DFT results

hexagonal Fe (P6/mmm, #191) by PBEsol -> magnetic moment per atom 0.0 μB/atom [observed: Fe (Im-3m): saturation moment per atom = 2.216 μB (extrapolated to 0 K)]
Ti5GaSi2 (I4/mcm), neutral Ti vacancy (11-fold site), 32-atom cell, from the pure elements by LDA (remark: doubtful: it includes the strain energy of another functional's geometry) -> E_f 3.2 eV
hexagonal C2 Hf4 In1 Zn1(11-20) surface (P-6m2, #187), 6.5 Å thick by HSE06 -> calculated bandgap 0.0 eV
monoclinic Br2 I2 Pt1 (C2/m, #12), Te dopant on a Br site (TeBr), site fraction 1/10 by PET-OMat-S+D3(BJ) (machine-learned potential) -> substitutional energy 1.3 eV
tetragonal As2 Pd1 Zr1(100) surface (P4/nmm, #129), 13.5 Å thick by r²SCAN+SOC (remark: doubtful: it includes the strain energy of another functional's geometry) -> E_surf 1.3 J/m^2
TaMo3Se8 (Pmm2), S substituting for Se (site 3 of 4), 1 in 16 by r²SCAN+D3(BJ) -> lattice parameter a 3.333 Å, b lattice parameter 12.89 Å, c-axis length 5.776 Å, average bond length at the dopant site (3 nearest neighbors) 2.414 Å, volume change per atom -0.641 %
rhombohedral Mg2 Rh1 Sr1(11-20) surface (R3m, #160), 11.5 Å thick by HSE06 -> D(E) averaged from about 0.2 eV below to about 0.2 eV above EF 0.412 states/eV per atom
tetragonal Au4 Ca2 Ga3 Mg1 (P-4m2, #115), neutral Au monovacancy (VAu) (site 3 of 3), periodic cell with 30 atoms by mBEEF -> D(E) averaged from about 0.4 eV below to about 0.4 eV above EF 0.424 states/eV per atom
monoclinic Ac1 Na2 Se4 Y1 (P2/m, #10), Cd dopant on a Na site (CdNa) (site 1 of 2), site fraction 1/8 by HSE06 -> calculated largest Eg near the Fermi energy 2.628 eV, calculated energy separation between the highest filled and lowest empty states 0.000 eV
monoclinic Al3 As4 Ga5 Sb4 (Cm, #8) by PBEsol -> modulus of rigidity (Hill average) 34.09 GPa, Young's modulus (Voigt–Reuss–Hill average) 85.88 GPa, isotropic Poisson ratio (VRH) 0.260, theoretical Vickers hardness (Hv, empirical model) 5.148 GPa
AlB2-type YB2, Re dopant on an Y site (ReY), site fraction 1/18 by MS1 (remark: doubtful: it includes the strain energy of another functional's geometry) -> substitutional energy 1.1 eV
hexagonal C1 Cr1 Ga1 Nb1 (P63mc, #186), Se dopant on a C site (SeC), site fraction 1/8 by r2SCAN -> D(E) averaged from about 0.4 eV below to about 0.4 eV above EF 0.648 states/eV per atom
rhombohedral Ge2 Mg1 O6 Sn1 (R3, #146), Bi dopant on a Ge site (BiGe) (site 2 of 2), site fraction 1/8 by r2SCAN -> lattice parameter a 5.128 Å, c-axis length 17.19 Å, average bond length at the dopant site (6 nearest neighbors) 2.343 Å, volume change per atom -8.509 %
Rb2ZnPo2 (Ibam), Ga substituting for Zn, 1 in 6 by r²SCAN+rVV10 (remark: doubtful: it includes the strain energy of another functional's geometry) -> substitutional energy 0.8 eV
monoclinic Cd2 Cs2 Sn1 Te4 (C2/m, #12) by MS-PBEl (remark: doubtful: it includes the strain energy of another functional's geometry) -> enthalpy of formation -0.7 eV/atom
monoclinic Nb2 Te3 (C2/m, #12) by MN15-L -> calculated bandgap 0.0 eV
monoclinic Cd1 Se2 Te3 Zn4 (Cm, #8), neutral Zn monovacancy (VZn) (site 3 of 4), 30-atom cell, μi = μi(pure element) by MACE-MPA-0 (machine-learned potential) -> E_f 1.7 eV
tetragonal Cu2 La4 O1 (I4/mmm, #139) by SevenNet-0 (machine-learned potential) (remark: doubtful: it relaxed to a cell whose proportions differ from the given one's by over 8%) -> enthalpy of formation -0.8 eV/atom
Cu4 Ni1 Pt4, (001) film, film thickness ~7 Å, plane indexed on the ordered lattice, Au replacing the outermost Cu atoms by WC -> calculated bandgap 0.0 eV
monoclinic Hf1 Li1 N3 Zr1 (C2/m, #12) by PET-OMat-S (machine-learned potential) -> bulk elastic modulus 131 GPa
monoclinic La2 Mo1 O6 (P21/c, #14), vanadium dopant on a Mo site, site fraction 1/4 by HSE06 -> substitutional energy 0.9 eV
γ-ZrH by r2SCAN -> cell volume per atom 13 Å³/atom [observed: volume = 13.01 Å³/atom (diffraction)]
CsCl-type PtAl(110) surface, 4.3 Å thick by vdW-DF-cx -> D(E) averaged from about 0.2 eV below to about 0.2 eV above EF 0.592 states/eV per atom
V3Mo2Rh (P4/mmm) by HSE06 -> D(E) averaged from about 0.4 eV below to about 0.4 eV above EF 0.565 states/eV per atom